DFT results

r2SCANh run on NiO (R-3m) finished: calculated band gap = 3.96 eV; vs experimental value: band gap 4.0 eV (powder, O K-edge x-ray emission and absorption)
HSEsol run on Sn2SSe3, sheet (remark: doubtful) finished: ionization potential (IP) = 6.56 eV
WC run on Cu2S (Pn-3m) finished: orientationally averaged effective hole mass (harmonic average) = 0.525 mₑ; vs experimental value: Cu2S (P21/c): hole mass 1.7 m_e (approximate, p-type bulk)
PBE run on GaAl3O6 (Cm), +0.8% uniaxial strain along [001] finished: average electron effective mass = 0.35 mₑ
PET-MAD-S 1.6 (machine-learned potential) run on GePbSi14 (P-42m), -2% biaxial strain in the (100) plane finished: energy relative to the unstrained structure = 7.224 meV atom⁻¹, mean in-plane normal stress in the tension-positive convention = -2.810 GPa
PBEsol run on Ba2FeO6Sn (Fm-3m) finished: volume = 13.1 Å³/atom
PBEsol run on AlN4Sc2Y (C2), +0.75% biaxial strain in the (100) plane finished: energy relative to the unstrained structure = 1.724 meV atom⁻¹, mean in-plane normal stress in the tension-positive convention = 3.395 GPa
PBE run on Ir2NiPtSi4 (Pm), +4.5% uniaxial strain along [001] finished: volume = 14.4 Å³/atom
HSE06@PBE run on Ga2AlP3 (P3m1) finished: calculated minimum direct band gap = 2.328 eV
PBEsol run on O2Ti (P3221), -1.5% biaxial strain in the (0001) plane finished: calculated minimum direct band gap = 3.497 eV; vs experimental value: unstrained O2Ti (anatase, I41/amd): smallest direct gap 3.5 eV
r2SCAN run on Ge3Si5 (P-43m), -2.25% uniaxial strain along [110], other dimensions held finished: lowest q = 0 optical phonon frequency ν_opt (minus sign if imaginary) = 104.1 cm⁻¹
rigid-ion Morse (force field) run on GeO8Zr3 (R-3m) finished: volume = 10.5 Å³/atom; vs experimental value: GeO8Zr3 (I-42m): volume 10.91 Å³/atom (diffraction)
WC run on Al2CuTi3 (P2/m) (remark: doubtful: it includes the strain energy of another functional's geometry) finished: ΔEf = -0.30 eV per atom
PBEsol run on BCl2KO3Zn2 (R32), +0.8% biaxial strain in the (0001) plane finished: out-of-plane strain ε⊥ for the (0001) orientation = -1.118 %
PET-OMat-S (machine-learned potential) run on Cd2CsF6Rb (Fm-3m), -2% uniaxial strain along [111] finished: energy relative to the unstrained structure = 1.197 meV atom⁻¹, σ (uniaxial, tension positive) = -1.017 GPa
PBE run on F5Ge2O (C2/m) finished: average electron effective mass = 0.58 mₑ
PBEsol run on Cu2InO4Sc (C2/m), -3% biaxial strain in the (010) plane finished: average electron effective mass = 0.53 mₑ
GFN1-xTB (tight binding) run on wurtzite GaP (P63mc) finished: compression modulus = 69 GPa; vs experimental value: GaP (F-43m): bulk modulus 89.3 GPa
PBEsol run on Cd2S3Sn2Te (P3m1) finished: volume = 28.8 Å³/atom
r2SCAN run on GaSe, sheet, +2% biaxial strain in its plane finished: calculated band gap = 1.98 eV
GW (G0W0 from LDA) run on HgI4Mg (P-4m2) finished: calculated band gap = 2.90 eV
PBEsol run on Na2O4PbZn (C2221) finished: orientationally averaged effective hole mass (harmonic average) = 0.954 mₑ
HSE06@PBE run on Ge3Hf3N8 (Imm2) finished: calculated minimum direct band gap = 2.032 eV
r2SCAN run on IrPt (R-3m), +3% biaxial strain in the (10-10) plane finished: lowest q = 0 optical phonon frequency ν_opt (minus sign if imaginary) = 93.59 cm⁻¹
PBEsol run on P2RuZn (R3m), +2.4% biaxial strain in the (0001) plane finished: calculated band gap = 0.00 eV
PET-OMat-S (machine-learned potential) run on CrMoN2 (P-3m1) finished: compression modulus = 269 GPa
LDA run on Ti2VCN2 (C2/m), -1% biaxial strain in the (100) plane finished: electronic DOS in a window of about ±0.4 eV centered on the Fermi energy = 0.418 states/eV per atom, energy relative to the unstrained structure = 3.558 meV atom⁻¹, mean in-plane normal stress in the tension-positive convention = -6.454 GPa
PBEsol run on Pb3SeSnTe3 (P4/mmm), +0.5% uniaxial strain along [110] finished: average Poisson strain = -0.022 %
PBEsol run on vacancy-ordered double perovskite Cs2HfI6, +2% biaxial strain in the (110) plane finished: volume = 43.8 Å³/atom; vs experimental value: unstrained Cs2HfI6 (Fm-3m): volume 43.46 Å³/atom (diffraction)
PET-OMAD-S (machine-learned potential) run on Cd2S5Zn3 (R3m), +2.4% biaxial strain in the (0001) plane finished: volume = 22.0 Å³/atom
PBE run on Al2PtTa (I4/mmm) finished: ΔEf = -0.31 eV per atom
PBEsol run on SiP2O7 (P63/m), +3% biaxial strain in the (0001) plane, other dimensions held finished: energy relative to the unstrained structure = 8.655 meV atom⁻¹, mean in-plane normal stress in the tension-positive convention = 4.381 GPa